CoAl₂TeO₈(0 1 0) surface [Cmmm, no. 65], 9.5 Å film by HSE06 → calculated band-gap energy 1.24 eV
wolframite-type gallium tantalate(0 0 1) surface, 9.9 Å film by LDA → calculated band-gap energy 2.76 eV [observed: bulk GaTaO4 (P2/c): band gap 4.61 eV (powder, diffuse reflectance)]